ZnCaS2 (space group Pmmn); PBEsol; mean atomic volume 19.0 A^3/atom
YbOBr (space group P4/nmm); sX-LDA; mean atomic volume 18.4 A^3/atom [lab value: volume = 19.84 Å³/atom (diffraction)]
ordered Ta2.5Nb1.5Si3 (space group Amm2); PBEsol; mean atomic volume 15.7 A^3/atom
TiZrLu2O7 (space group Imma); revTPSS; mean atomic volume 11.8 A^3/atom
Sn4AuRb3 (space group Pmmn); HSE06; mean atomic volume 40.4 A^3/atom
ordered Sn0.25Ge0.5Si0.25Se0.25S1.75 (space group P1); PET-OMat-S (machine-learned potential); mean atomic volume 26.9 A^3/atom
cadmium oxide (space group I4/mcm); HSE06; mean atomic volume 17.2 A^3/atom [lab value: CdO (Fm-3m): volume = 12.95 Å³/atom (diffraction)]
MnSc2MgO6 (space group R-3); PBEsol; mean atomic volume 10.5 A^3/atom
Al2Si2O7 (space group C2/m); rigid-ion Morse (force field) (remark: doubtful: it relaxed to a cell whose proportions differ from the given one's by over 8%); mean atomic volume 10.0 A^3/atom
ordered Mg0.25Cd0.75Se0.25Te0.75 (space group P3m1); SevenNet-0 (machine-learned potential); mean atomic volume 34.3 A^3/atom
CdAg2SiS3Te (space group Cm); PBEsol; mean atomic volume 23.4 A^3/atom
KCaAs (space group P4/nmm); PBEsol; mean atomic volume 32.4 A^3/atom
Pt4Co (space group R-3m); MEAM (force field); mean atomic volume 14.5 A^3/atom
YCuP (space group I41md); r²SCAN+SOC; mean atomic volume 17.5 A^3/atom
GaLuO3 (space group R-3c); PBEsol; mean atomic volume 10.7 A^3/atom
delafossite copper gallium oxide (space group R-3m); r²SCAN+D4; mean atomic volume 10.8 A^3/atom [lab value: volume = 11.32 Å³/atom (diffraction)]